Q: What does DFT (r2SCAN) give for Sr3WO6 [R-3]?
A: The cell volume per atom is 16.0 Å³/atom.

Q: What does DFT (r2SCAN) give for WNd₆₃ [Fm3̄m, #225]?
A: The cell volume per atom is 34.9 Å³/atom.

Task: estimate the DFT (r2SCAN) result for HfZr3N4 [Cmmm].
Answer: cell volume per atom 11.9 Å³/atom

Task: estimate the r2SCAN+rVV10 result for Ba₃P₂Se₄O₄ [P1̄, #2].
Answer: cell volume per atom 22.5 Å³/atom

Q: What does r2SCAN+rVV10 give for C5H8O4 [P21/c]?
A: The cell volume per atom is 9.1 Å³/atom.
When it is measured, the volume is 9.87 Å³/atom (170 K, diffraction).

Q: What does DFT (r2SCAN) give for TaIr8As23 [Pm]?
A: The cell volume per atom is 19.5 Å³/atom.

Q: What does r2SCAN+rVV10 give for pyrite-type ZnSe₂?
A: The cell volume per atom is 20.6 Å³/atom.

Q: What does HSE06+D3 give for ScYSrTe₄ [Pnma, #62]?
A: The cell volume per atom is 30.7 Å³/atom.

Task: estimate the r2SCAN+rVV10 result for ErCuS2 [Pnma].
Answer: cell volume per atom 19.9 Å³/atom
When it is measured, the volume is 20.58 Å³/atom (diffraction).

Task: estimate the vdW-DF-cx result for CuBa₂Li [P6₃/mmc, #194].
Answer: cell volume per atom 36.7 Å³/atom

Q: What does hybrid DFT (HSE06) give for Na3Ca2TaO6 [Fddd]?
A: The cell volume per atom is 12.8 Å³/atom.
Experiment gives it a volume of 12.81 Å³/atom (298 K, diffraction).

Q: What does r2SCAN+rVV10 give for WSrN₃ [P1, #1]?
A: The cell volume per atom is 14.2 Å³/atom.